Simulation summary

B3LYP run on ordered PbZr0.5Ti0.5O3 (space group Amm2) finished: calculated band gap = 3.88 eV
PBEsol run on LaYTe3 (space group P3m1) finished: bulk modulus = 44 GPa
PW91 run on Cd4ZnO5 (space group R-3m) finished: calculated band gap = 0.00 eV; vs expt.: Cd0.8Zn0.2O (alloy, Fm-3m): optical gap = 2.52 eV (film, Optical gap)
PET-OMAD-S (machine-learned potential) run on LiAg2Al2 (space group P4/nmm) finished: elastic constant C11 = 35.59 GPa, elastic constant C12 = 77.71 GPa, elastic constant C13 = 64.75 GPa, elastic constant C33 = 112.8 GPa, elastic constant C44 = 12.83 GPa
PBEsol run on InAlSb2 (space group P-4m2) finished: density = 5.040 g/cm³, mean distance to the nearest neighbour = 2.713 Å, lattice constant a = 4.481 Å, lattice constant c = 6.322 Å, shortest distance from In to another atom = 2.803 Å
HSE06@PBE run on Ga5BP6 (space group Cm) finished: calculated smallest direct gap = 2.318 eV
LDA run on Fe5Si3 (space group P63/mcm), -1.2% biaxial strain in the (0001) plane finished: density of states within about 0.4 eV of the Fermi level = 0.850 states/eV per atom, spin polarisation near the Fermi level = -43.05 %, largest spin moment on one atom = 1.805 μB; vs expt.: unstrained Fe5Si3 (Mn5Si3 type, P63/mcm): ordered moment = 1.05 μB (for Fe, one of two inequivalent Fe sites)
PBEsol run on NaLiHgTe2 (space group P-4m2) finished: volume = 30.1 Å³/atom
PBE run on BiFe2AlO6 (space group R3), biaxial ε∥ = -0.8%, (0001) plane finished: hole mass (harmonic mean over directions) = 1.607 m_e, largest spin moment on one atom = 3.514 μB, energy relative to the unstrained cell = 1.565 meV/atom, mean in-plane stress, positive in tension = -2.464 GPa
LDA run on ZrS2 (space group P-3m1), on the lattice of TiS2 finished: density of states within about 0.2 eV of the Fermi level = 0.151 states/eV per atom, mean Fermi velocity = 4.828 10⁵ m/s
revPBE run on TiVO4 (space group P-42_1m), +2% uniaxial strain parallel to [110] finished: density of states within about 0.4 eV of the Fermi level = 0.367 states/eV per atom, spin polarisation near the Fermi level = 92.68 %, largest spin moment on one atom = 1.019 μB
PBE run on ordered SnS1.5Te0.5 (space group Ima2) finished: volume = 26.9 Å³/atom